Within PBE+D3(BJ), In substituting for Sn (site 2 of 2) in TiSn3Se8 (space group P-3m1) (1 in 9) is found to have a lattice parameter along the a axis of 3.767 Å, a unit-cell parameter c of 23.38 Å, an average nearest-neighbor distance at the 6-coordinate dopant site of 2.734 Å and a relative change in volume per atom of -1.230 %.
Within PBE, the (0 1 0) surface of TiMoAl6 (space group C2/m) (3.8 Å slab) is found to have a density of states within about 0.2 eV of the Fermi energy of 1.114 states/eV per atom.
ordered MoS1.25Se0.75 (space group Pm) was studied in LDA, where its cell volume per atom equals 18 Å³ per atom.
HfPtSi2 (space group Pmc21) was studied in PBEsol, where its density of states within about 0.2 eV of the Fermi energy equals 0.470 states/eV per atom.
Within TPSS, the (0 1 0) surface of ordered Hf0.5Ti0.5O2 (space group P21212) (7.6 Å slab) is found to have a conduction band minimum below the vacuum level of 3.7 eV.
Within r2SCAN, a (0001) film of Au2Ag (about 14 Å thick ({111} on the underlying cubic axes)) is found to have an E_vac − EF of 4.9 eV.
Within PBE, a (110) surface slab of MoNi (thickness ≈ 11 Å, indexed as {100} in the underlying cubic cell, Ag substituted for the outermost Ni) is found to have a density of states within about 0.2 eV of the Fermi energy of 0.767 states/eV per atom.
A neutral missing silver atom (site 2 of 3) in Ag5CuSn2 (space group Pmm2) (32-atom supercell) was studied in PBE, where its density of states within about 0.4 eV of the Fermi energy equals 0.296 states/eV per atom.
Within PBEsol, a lead atom occupying a gallium lattice site in Ga2AlNAs2 (space group I-4m2) (1 out of 10) is found to have a lattice parameter along the a axis of 3.775 Å, a unit-cell parameter c of 15.92 Å, an average nearest-neighbor distance at the 2-coordinate dopant site of 2.508 Å and a relative change in volume per atom of 2.764 %.
Within PBEsol, the (0 0 1) surface of MgO (space group Fm-3m) (8.4 Å slab) is found to have an ionisation energy of 5.3 eV. When MgO (Fm-3m) is measured, the ionisation energy is 9.1 eV (UPS).
Within r2SCAN, TiW3 (space group C2/m) is found to have a density of states within about 0.2 eV of the Fermi energy of 0.688 states/eV per atom.
Within PBE, a magnesium atom occupying an indium lattice site in InGa2P3 (space group Cm) (biaxial ε∥ = -3.6% in (11-20) ({110} in cubic indices), 11.1% Mg) is found to have a lattice parameter along the a axis of 6.677 Å, a cell parameter along the b axis of 4.089 Å, a unit-cell parameter c of 9.479 Å, an average nearest-neighbor distance at the 4-coordinate dopant site of 2.435 Å and a relative change in volume per atom of -0.168 %.
The (1 1 0) surface of NbAs (space group I41md) (7.3 Å slab) was studied in PBEsol, where its E_vac − EF equals 4.1 eV.
LaCu2InO4 (space group C2/m) was studied in r2SCAN, where its elastic-constant Debye temperature TD equals 290.2 K.
Ta2C (space group P-31m) was studied in MACE-MPA-0 (machine-learned potential), where its cell volume per atom equals 14 Å³ per atom. Measurements on Ta2C (P-3m1) find a volume of 13.77 Å³/atom (293 K, diffraction).
Within PET-OMat-S (machine-learned potential), TiMoC (space group P3m1) is found to have a GH of 87.70 GPa, a Young's modulus (Voigt–Reuss–Hill average) of 231.0 GPa, a C11 of 396.7 GPa, a C12 of 121.3 GPa, a C13 of 121.9 GPa and a C33 of 368.2 GPa.